CuPtF₆ (space group No. 2) | PBEsol | calculated largest gap near EF: 1.381 eV | calculated energy gap between occupied and unoccupied states: 0.115 eV
LaAuS₂ (space group No. 7), As-for-S substitution (As_S) (next to 2 Au), 1 out of 16 | DD-r²SCANH | calculated largest gap near EF: 1.995 eV | calculated energy gap between occupied and unoccupied states: 1.995 eV | cell spin magnetic moment: 1 μB
β-TeO₃, Si-for-Te substitution (Si_Te), 1 out of 8 | r2SCAN | calculated largest gap near EF: 1.474 eV | calculated energy gap between occupied and unoccupied states: 0.278 eV; vs experiment: undoped TeO3 (VF3-type rhombohedral (phase I, beta-TeO3), R-3c): band gap = 3.25 eV (powder)
AgCd₂TlS₄ (space group No. 121), O-for-S substitution (O_S), 1 out of 16 | r²SCAN+D3(BJ) | calculated largest gap near EF: 0.468 eV | calculated energy gap between occupied and unoccupied states: 0.437 eV
CsHS2O7 (space group P-1), N substituting for O (site 7 of 7), 1 in 28 | N12-SX | calculated largest gap near EF: 4.666 eV | calculated energy gap between occupied and unoccupied states: 2.984 eV | cell spin magnetic moment: 1 μB | largest atomic spin magnetic moment: 0.559 μB
WMoSSe₃ (space group No. 10), Bi-for-Se substitution (Bi_Se) (site 3 of 3), 1 out of 12 | HSE06+D3(BJ) | calculated largest gap near EF: 0.902 eV | calculated energy gap between occupied and unoccupied states: 0.000 eV
Ag₂ZnSiO₄ (space group No. 7), Re-for-Zn substitution (Re_Zn), 1 out of 4 | DD-RSH-CAM | calculated largest gap near EF: 2.270 eV | calculated energy gap between occupied and unoccupied states: 2.270 eV | cell spin magnetic moment: 3 μB | largest atomic spin magnetic moment: 1.738 μB
C40 CrSi₂, Be-for-Si substitution (Be_Si), 1 out of 18 | CAM-B3LYP | calculated largest gap near EF: 2.079 eV | calculated energy gap between occupied and unoccupied states: 2.079 eV | cell spin magnetic moment: 2 μB | largest atomic spin magnetic moment: 1.134 μB; vs experiment: undoped CrSi2 (C40 hexagonal, P6222): band gap = 0.35 eV (indirect)
InGaNAs (space group No. 26), O-for-N substitution (O_N), 1 out of 8 | HSE06 | calculated largest gap near EF: 0.215 eV | calculated energy gap between occupied and unoccupied states: 0.000 eV
Ga8P2As5Sb (space group Pm), Al substituting for Ga (site 5 of 8), 1 in 16 | sX-LDA | calculated largest gap near EF: 0.534 eV | calculated energy gap between occupied and unoccupied states: 0.534 eV
Zn₄SSe₂Te (space group No. 38), neutral Te-on-Zn antisite (Te_Zn) (next to 2 S and 2 Se), 32-atom host supercell | PBEsol (remark: doubtful: the moment doesn't fit the electron count, so bands are partly filled on this k-mesh) | calculated largest gap near EF: 0.570 eV | calculated energy gap between occupied and unoccupied states: 0.000 eV
MgAl₂Se₄ (space group No. 111) | rev-vdW-DF2 | calculated largest gap near EF: 1.996 eV | calculated energy gap between occupied and unoccupied states: 1.996 eV
KH₄F₅ (space group No. 15), Mg-for-K substitution (Mg_K), 1 out of 4 | HSE06 | calculated largest gap near EF: 9.299 eV | calculated energy gap between occupied and unoccupied states: 0.000 eV
CdZn3Se4 (space group Amm2), Br substituting for Se (next to 2 Cd and 2 Zn), 1 in 16 | PBEsol | calculated largest gap near EF: 0.891 eV | calculated energy gap between occupied and unoccupied states: 0.000 eV; vs experiment: CdZn3Se4 (alloy, F-43m): band gap = 2.46 eV (film, 15 K, photoluminescence)
CsAgSe4 (space group P212121), neutral Se vacancy (next to 2 Ag and 1 Se), 24-atom cell | DD-RSH-CAM | calculated largest gap near EF: 2.207 eV | calculated energy gap between occupied and unoccupied states: 2.207 eV; vs experiment: undoped CsAgSe4 (P212121): band gap = 1.63 eV (optical diffuse reflectance)
Ge7SbSSe6Te (space group P1), far pair | HSE06 | calculated largest gap near EF: 0.640 eV | calculated energy gap between occupied and unoccupied states: 0.000 eV
Mg4CdZnO6 (space group C2/m), neutral Mg vacancy (site 1 of 2), 24-atom cell | HSE06 | calculated largest gap near EF: 2.576 eV | calculated energy gap between occupied and unoccupied states: 0.496 eV | cell spin magnetic moment: 2 μB | largest atomic spin magnetic moment: 0.462 μB
ε-InSe, Zr-for-In substitution (Zr_In) (site 1 of 2), 1 out of 16 | HSE06+D3(BJ) (remark: doubtful: the moment doesn't fit the electron count, so bands are partly filled on this k-mesh) | calculated largest gap near EF: 0.826 eV | calculated energy gap between occupied and unoccupied states: 0.000 eV | cell spin magnetic moment: 0.500 μB | largest atomic spin magnetic moment: 0.274 μB; vs experiment: undoped InSe (P-6m2): band gap = 1.31 eV (4 K, near-band-edge photoluminescence peak)
CdIn₂O₄ (space group No. 141), Si-for-O substitution (Si_O), 1 out of 16 | TPSS (remark: doubtful: the moment doesn't fit the electron count, so bands are partly filled on this k-mesh) | calculated largest gap near EF: 0.883 eV | calculated energy gap between occupied and unoccupied states: 0.000 eV
Ca₂VMnO₇ (space group No. 8), neutral Ca interstitial (Caᵢ), 33-atom host supercell | r²SCAN+rVV10 | calculated largest gap near EF: 1.112 eV | calculated energy gap between occupied and unoccupied states: 1.112 eV
palmierite-type Sr₃V₂O₈ | HSE06 | calculated largest gap near EF: 5.288 eV | calculated energy gap between occupied and unoccupied states: 5.288 eV; vs experiment: optical gap = 3.75 eV (powder, diffuse reflectance edge)
chalcopyrite MgSiAs2 (space group I-42d) | ωB97X | calculated largest gap near EF: 6.132 eV | calculated energy gap between occupied and unoccupied states: 6.132 eV; vs experiment: band gap = 1.83 eV
Zr₂TiGeO₈ (space group No. 3), Bi-for-Ge substitution (Bi_Ge), 1 out of 4 | r2SCAN (remark: doubtful) | calculated largest gap near EF: 1.555 eV
HgZn3S4 (space group P-43m), Cl substituting for S, 25% Cl | r²SCAN+SOC | calculated largest gap near EF: 1.066 eV | calculated energy gap between occupied and unoccupied states: 0.000 eV